DFT results

Task: estimate the DFT (r2SCAN) result for hafnium titanium sulfide (HfTiS4) (I-4m2) (remark: doubtful: it includes the strain energy of another functional's geometry).
Answer: formation energy per atom -1.5 eV atom⁻¹

Task: estimate the r2SCAN+D3(BJ) result for AlB2P3 (P-3m1).
Answer: density of states within about 0.4 eV of the Fermi energy 0.229 states/eV per atom

Q: What does DFT (PBE) give for Hf4CN (P2/c)?
A: The formation energy per atom is -1.0 eV atom⁻¹.

Q: What does DFT (r2SCAN) give for WNbCo6 intermetallic (P4/mmm) (ε_biax = +1.2% in the (001) plane)?
A: The out-of-plane strain ε⊥ for the (001) orientation is -1.102 %.

Task: estimate the DFT (PBEsol) result for InGaSTe (Fmmm) (external pressure of 2 GPa) (remark: doubtful: the k-mesh, or the interpolation on it, may be too coarse).
Answer: volume per atom 24 Å³ per atom

Task: estimate the DFT (PBEsol) result for tantalum tungsten carbide (Ta3W2C5) (R-3m) (external pressure of 6 GPa).
Answer: volume per atom 11 Å³ per atom

Q: What does PBE+U give for K3FeTi7O17 (Cm)?
A: The total magnetic moment per atom is 0.2 Bohr magnetons per atom.

Task: estimate the DFT (PBEsol) result for CaEuAl8 intermetallic (Cmmm).
Answer: total magnetic moment per atom 0.7 Bohr magnetons per atom

Task: estimate the DFT (r2SCAN) result for LiCdPO4 (I-4) (+1.6% biaxial (110) strain at constant perpendicular cell length).
Answer: theoretical electronic band gap 3.6 eV

Task: estimate the PBE+D3(BJ) result for Ba3PBi (P-6m2).
Answer: formation energy per atom -0.7 eV atom⁻¹

Q: What does SevenNet-0 (machine-learned potential) give for MoSTe (F-43m)?
A: The volume per atom is 24 Å³ per atom.

Q: What does PET-OMat-S (machine-learned potential) give for BaSrBi intermetallic (Imm2) (ε_biax = -3.6% in the (100) plane)?
A: The strain energy per atom is 21.06 meV per atom and the average in-plane normal stress (+ tensile, − compressive) is -2.281 GPa.

Q: What does DFT (PBEsol) give for CdZn3S3Se (P3m1) (remark: without LO-TO splitting)?
A: The highest optical phonon frequency at Γ is 337 cm⁻¹.

Q: What does SevenNet-0 (machine-learned potential) give for In4SbAs2P (P-42m) (ε_biax = -3% in the (110) plane)?
A: The volume per atom is 30 Å³ per atom.

Q: What does DFT (r2SCAN) give for RuCoAl2 intermetallic (P4/mmm)?
A: The volume per atom is 12 Å³ per atom.

Q: What does DFT (PBEsol) give for Al4N3Sb (P3m1) (external pressure of 2 GPa)?
A: The density of states within about 0.2 eV of the Fermi energy is 0.176 states/eV per atom.

Q: What does hybrid DFT (HSE06) give for a free-standing 2D crystal of mercury tin bromide (HgSnBr6)?
A: The ionization potential (IP) is 7.9 eV.

Task: estimate the PET-OMAD-S (machine-learned potential) result for YPb3 intermetallic (Pm-3m) (external pressure of 10 GPa).
Answer: lowest optical phonon frequency at Γ (imaginary shown as negative) 90.49 cm⁻¹

Q: What does WC give for ScInGa2O6 (R3)?
A: The theoretical electronic band gap is 2.7 eV.

Q: What does DFT (PBEsol) give for titanium nickel germanide (Ti6Ni16Ge7) (Fm-3m)?
A: The volume per atom is 12 Å³ per atom.

Q: What does vdW-DF-C09 give for TlLi3H8N4 (I-4)?
A: The theoretical Eg^dir is 1.716 eV.

Q: What does r2SCAN+D3(BJ) give for W2Mo2SSe7 (P3m1)?
A: The theoretical electronic band gap is 0.9 eV.

In the lab, MgZnO2 (alloy, P63mc) shows a band gap of 4.5 eV (film).
Task: estimate the HSEsol result for magnesium zinc oxide (MgZnO2) (Pmmn) (+3.6% uniaxial deformation along [001]).
Answer: theoretical electronic band gap 3.6 eV

Task: estimate the DFT (PBE) result for erbium copper arsenide (ErCuAs2) (P4/nmm) (remark: not the ground state).
Answer: density of states within about 0.2 eV of the Fermi energy 1.713 states/eV per atom and maximum site-projected spin moment 2.586 μB